| crystal | space group | case | functional | volume per atom [Å^3/atom] | expt. |
|---|---|---|---|---|---|
| Zn5Y | P6/mmm | - | LDA | 15.5 | volume = 17.00 Å³/atom (diffraction) |
| ZnSnS2 | P-6m2 | under an applied pressure of 0.5 GPa | optB88-vdW | 26.9 | - |
| MgZnO2 | P-4m2 | - | GGA-PBE | 12.2 | - |
| GaRbO2 | Fd-3m | under an applied pressure of 5 GPa | WC | 18.4 | - |
| PdCoFe2 | P4/mmm | - | GGA-PBE | 12.7 | - |
| tetragonal CsO2 | I4/mmm | - | GGA-PBEsol | 22.3 | volume = 24.55 Å³/atom (diffraction) |
| Pd2NiPtGe4 | Pm | - | GGA-PBEsol | 15.3 | - |
| Al3Mg | Cmmm | biaxially strained by -3% in the (001) plane | PBE+D4 | 16.7 | - |
| PdTe2 | P-3m1 | under an applied pressure of 3 GPa | rSCAN | 24.0 | PdTe2 (P-3m1) at ambient pressure: volume = 23.90 Å³/atom (113 K, diffraction) |
| GaPtLi2 | F-43m | - | GGA-PBEsol | 13.6 | volume = 13.97 Å³/atom (diffraction) |
| BaMnSbBi | I4/mmm | - | PET-OMat-S (machine-learned potential) | 32.0 | - |
| In4Ga3Sb7 | R3m | R3m order with 43% unlike pairs | PET-OMAD-S (machine-learned potential) | 32.0 | - |
| Ni2Co3Si10 | C2/m | biaxially strained by +2.4% in the (001) plane | GFN1-xTB (tight binding) | 14.3 | - |
| Nb4AsP3 | C2 | - | r²SCAN | 16.3 | - |
| Ga3In2P5 | R3m | - | GFN1-xTB (tight binding) | 23.7 | - |
| TaNbO5 | Pmm2 | +1% uniaxial strain along [001] | GGA-PBE | 12.8 | - |
| BiNaCs2F6 | P4/mmm | - | GGA-PBEsol | 19.9 | BiNaCs2F6 (Fm-3m): volume = 19.40 Å³/atom (diffraction) |
| RuTiO4 | P-421m | +1% strain applied along the [001] axis | SevenNet-0 (machine-learned potential) | 10.9 | - |
| bcc Ta | - | - | EAM (force field) | 18.0 | volume = 18.06 Å³/atom (diffraction) |
| GeHf2N4 | P21/m | - | GGA-PBE | 14.8 | - |
| GaInSb2 | P3m1 | - | PET-MAD-S 1.6 (machine-learned potential) | 32.0 | - |
| GaAuLi2 | F-43m | under an applied pressure of 15 GPa | GGA-PBEsol | 12.7 | GaAuLi2 (F-43m) at ambient pressure: volume = 14.81 Å³/atom (diffraction) |
| NbSi2CGe2 | P3m1 | - | PET-MAD-S 1.6 (machine-learned potential) | 15.6 | - |
| PbSiAs2 | P3m1 | - | GGA-PBEsol | 26.6 | - |
| AlCoMnNb | F-43m | - | WC | 12.9 | - |
| Al12CuIr3 | Pmm2 | - | GGA-PBE | 15.6 | - |
| LuNbO4 | Cmmm | - | MACE-MPA-0 (machine-learned potential) | 13.1 | - |
| SnSi4C5 | P3m1 | -2.4% biaxial strain in the (0001) plane | PET-OMat-S (machine-learned potential) | 11.1 | - |
| CoFe | Cmmm | - | EAM (force field) | 11.4 | CoFe (Pm-3m): volume = 11.66 Å³/atom (diffraction) |
| Ag2Li3F5 | Immm | biaxially strained by +1.6% in the (001) plane | GGA-PBEsol | 10.7 | - |
| Cu3Ni2 | R-3m | - | EAM (force field) | 11.5 | - |
| Zr2CO | R-3m | - | LDA | 12.1 | - |